Simulation summary

| Formula | Symmetry | System | Functional | Remark | Result | experimental value |
|---|---|---|---|---|---|---|
| (001) Al2HfPd8 surface | Immm, no. 71 | 12.2 Å thick layer | GGA-PBEsol | - | work function Φ 4.8 eV | - |
| zirconium(IV) selenide | P-6m2, no. 187 | nanosheet, 5 monolayers | LDA | - | electron affinity χ 5.9 eV | ZrSe2 (P-3m1): electron affinity 5.02 eV ((001) face, photoemission threshold minus known band gap) |
| Mo8W | I4/mmm, no. 139 | - | v2-sregTM | - | density of states N(E) averaged over approximately E_F ± 0.4 eV 0.620 states/eV per atom | - |
| In3Ga2Al3P8 | Cm | Tl substituting for In (site 2 of 3), 1 in 6 | r²SCAN | - | lattice parameter a 26.10 Å; unit-cell parameter b 3.980 Å; cell length c 6.917 Å; mean distance between the dopant and its 4 nearest neighbours 2.559 Å; relative variation of the volume per atom 0.353 % | - |
| (101) BCoMg surface | P4/nmm, no. 129 | 11.9 Å thick layer | MS0 | doubtful: it includes the strain energy of another functional's geometry | surface energy σ 2.2 J/m² | - |
| (11-20) C2GeV4Zn surface | P-6m2, no. 187 | 4.4 Å thick layer | GGA-PBEsol | - | surface energy σ 2.7 J/m² | - |
| (11-20) C3OTi4 surface | R-3m, no. 166 | 7.6 Å thick layer | GGA-PBEsol | - | work function Φ 3.6 eV | - |
| (010) Co4NiPd surface | Amm2, no. 38 | 3.8 Å thick layer | r²SCAN | - | surface energy σ 2.2 J/m² | - |